Calculated properties

[r²SCAN] VN (space group P63/mmc), O substituting for N, 25% O: unit-cell edge length a = 2.757 Å, unit cell dimension c = 5.226 Å, mean distance between the dopant and its 6 nearest neighbours = 2.111 Å, atomic volume change ΔΩ/Ω0 = 1.297 %
[PBEsol] ordered Ge0.7Si0.3 (space group Cm), point defect In_{Si} (site 3 of 3), 1 in 9: unit-cell edge length a = 6.918 Å, b-axis lattice constant = 3.998 Å, unit cell dimension c = 16.37 Å, mean distance between the dopant and its 4 nearest neighbours = 2.568 Å, atomic volume change ΔΩ/Ω0 = 1.747 %
[PBEsol] ordered Ta0.5Nb0.5Al3 (space group Cmmm), point defect Hf_{Nb}, under -0.75% of biaxial strain in the (010) plane ({001} on the underlying tetragonal axes), 1 in 4: unit-cell edge length a = 5.370 Å, b-axis lattice constant = 8.603 Å, unit cell dimension c = 5.370 Å, mean distance between the dopant and its 12 nearest neighbours = 2.824 Å, atomic volume change ΔΩ/Ω0 = 0.512 %
[r²SCAN] PbBiFeTiO6 (space group Imm2): unit-cell edge length a = 5.386 Å, b-axis lattice constant = 5.397 Å, unit cell dimension c = 9.170 Å, mass density = 7.673 g/cm3, mean NN distance = 1.980 Å, average distance d_avg from Ti to the 5 nearest atoms = 1.925 Å
[PBE] TaWMo (space group P3m1): unit-cell edge length a = 4.538 Å, unit cell dimension c = 2.798 Å
[PBEsol] TiO2 (space group Pnma): unit-cell edge length a = 5.896 Å, b-axis lattice constant = 3.712 Å, unit cell dimension c = 9.011 Å
[PBEsol] GeSc2Se2Te2 (space group Imm2), point defect Li_{Ge}, 1 in 5: unit-cell edge length a = 5.583 Å, b-axis lattice constant = 5.661 Å, unit cell dimension c = 11.20 Å, mean distance between the dopant and its 6 nearest neighbours = 2.830 Å, atomic volume change ΔΩ/Ω0 = -0.381 %
[r²SCAN] ordered Si0.5Ge0.5 (space group P-6m2), under +0.8% of biaxial strain in the (0001) plane: unit-cell edge length a = 3.938 Å, unit cell dimension c = 6.442 Å
[PBE] SiO2 (space group P6422): unit-cell edge length a = 5.107 Å, unit cell dimension c = 5.588 Å, mass density = 2.371 g/cm3, mean NN distance = 1.623 Å, average distance d_avg from Si to the 4 nearest atoms = 1.623 Å [measured: a = 5.01, c = 5.47 Å (β-quartz, high-temperature phase), density 2.533 g/cm³ (β-quartz)]
[PBEsol] PtNi3 (space group P4/mmm): unit-cell edge length a = 2.613 Å, unit cell dimension c = 6.866 Å, mass density = 13.15 g/cm3, mean NN distance = 2.480 Å, shortest nearest-neighbor distance = 2.436 Å
[PBE+D3(BJ)] 2H-MoS2 (space group P63/mmc), under +3.6% of biaxial strain in the (0001) plane: unit-cell edge length a = 3.261 Å, unit cell dimension c = 11.92 Å [measured: unstrained MoS2 (P63/mmc): a = 3.16 Å]
[PBE] MgAl2 (space group Cmcm): unit-cell edge length a = 4.192 Å, b-axis lattice constant = 12.61 Å, unit cell dimension c = 4.166 Å
[PBEsol] NiAs (space group Cm), point defect Sb_{As} (site 2 of 2), 1 in 18: unit-cell edge length a = 6.233 Å, b-axis lattice constant = 10.82 Å, unit cell dimension c = 4.984 Å, mean distance between the dopant and its 6 nearest neighbours = 2.559 Å, atomic volume change ΔΩ/Ω0 = 1.092 %
[PBEsol] SiC (space group P3m1), point defect B_{C} (site 2 of 5), 1 in 20: unit-cell edge length a = 3.086 Å, unit cell dimension c = 12.69 Å, mean distance between the dopant and its 4 nearest neighbours = 1.948 Å, atomic volume change ΔΩ/Ω0 = 1.087 %
[PBE] alpha-SnS (space group Pnma): unit-cell edge length a = 11.49 Å, b-axis lattice constant = 4.036 Å, unit cell dimension c = 4.426 Å, mass density = 4.878 g/cm3, mean NN distance = 2.656 Å, shortest nearest-neighbor distance = 2.656 Å [measured: a = 4.329 Å (orthorhombic, a, setting, XRD, on the paper's own axes), density 5.08 g/cm³ (288 to 298 K)]
[PBE] AgAl (space group P2/m): unit-cell edge length a = 5.092 Å, b-axis lattice constant = 2.936 Å, unit cell dimension c = 9.269 Å
[PBEsol] TiTa2Nb2N5 (space group C2/m): unit-cell edge length a = 9.765 Å, b-axis lattice constant = 4.317 Å, unit cell dimension c = 6.873 Å, conventional unit-cell parameter β = 134.7 °
[r²SCAN] Zn3TeO6 (space group R3), point defect Fe_{Zn} (site 1 of 3), 16.7% Fe: unit-cell edge length a = 5.212 Å, unit cell dimension c = 13.84 Å, mean distance between the dopant and its 6 nearest neighbours = 2.070 Å, atomic volume change ΔΩ/Ω0 = 1.175 %
[PBE] cubic SrTiO3 (space group Pm-3m), Lu substituting for Sr, 12.5% Lu: unit-cell edge length a = 3.927 Å, mean distance between the dopant and its 12 nearest neighbours = 2.692 Å, atomic volume change ΔΩ/Ω0 = -0.732 %
[PBE] InGaPAs (space group C222), Ge substituting for P (next to 4 In), under -2.4% of biaxial strain in the (110) plane (on the ordered crystal's own axes), 25% Ge: unit-cell edge length a = 5.696 Å, b-axis lattice constant = 6.027 Å, unit cell dimension c = 11.46 Å, mean distance between the dopant and its 4 nearest neighbours = 2.591 Å, atomic volume change ΔΩ/Ω0 = 0.992 %
[PBEsol] fct CoPt: unit-cell edge length a = 2.656 Å, unit cell dimension c = 3.664 Å, mass density = 16.32 g/cm3, mean NN distance = 2.623 Å, shortest nearest-neighbor distance = 2.623 Å [measured: a = 2.691, c = 3.684 Å (diffraction); CoPt (phase not stated): density 15.7 g/cm³ (X-ray density)]
[PBEsol] VFe2Sn (space group Fm-3m) (remark: not the ground state): unit-cell edge length a = 5.901 Å [measured: a = 5.959 Å (diffraction)]
[PBEsol] ordered Sn0.5Ge0.25Si0.25O2 (space group C2): unit-cell edge length a = 7.004 Å, b-axis lattice constant = 6.991 Å, unit cell dimension c = 7.677 Å
[r2SCAN+D3(BJ)] ordered In0.25Ga0.75Te0.5Se0.5 (space group P3m1), point defect P_{Se} (next to 3 Ga), 1 in 8: unit-cell edge length a = 3.990 Å, unit cell dimension c = 16.36 Å, mean distance between the dopant and its 3 nearest neighbours = 2.374 Å, atomic volume change ΔΩ/Ω0 = -1.635 %